First-principles data

Compound	Space group	System	Method	Result	experiment
Al₂Ta	P6₂22, no. 180	at 16 GPa	MACE-MPA-0 (machine-learned potential)	volume 15.2 Å3/atom	-
PdSnTe₂S₂	P2/m, no. 10	-	r2SCAN	formation energy -0.25 eV atom⁻¹	-
CaOsO2Te	P4/mmm	-	RPBE	density of states within about 0.2 eV of the Fermi energy 0.472 states/eV per atom; maximum spin magnetic moment on a single atom 0.000 μ_B	-
MoTa₂CN₂	Amm2, no. 38	-	AM05	density of states within about 0.2 eV of the Fermi energy 0.179 states/eV per atom	-
Eu2Mn9Ru5	I-42m	-	PBE+U	unit-cell parameter a 6.192 angstrom; unit-cell parameter c 13.48 angstrom	-
Cs₄Sb₃Cl₃	Cm, no. 8	-	LDA	density of states within about 0.2 eV of the Fermi energy 1.057 states/eV per atom	-
Ti₄HfC₂N₃	R3m, no. 160	+1% biaxial strain in the (0001) plane, other dimensions held	r2SCAN	density of states within about 0.2 eV of the Fermi energy 0.284 states/eV per atom; strain energy 4.055 meV atom⁻¹; average in-plane stress (σxx + σyy)/2 (tensile > 0) 6.539 GPa	-
MgZn2O3	P3m1	-	PBE	calculated energy band gap 1.42 eV	MgZn2O3 (alloy, P63mc): band gap 3.99 eV (film, optical transmission)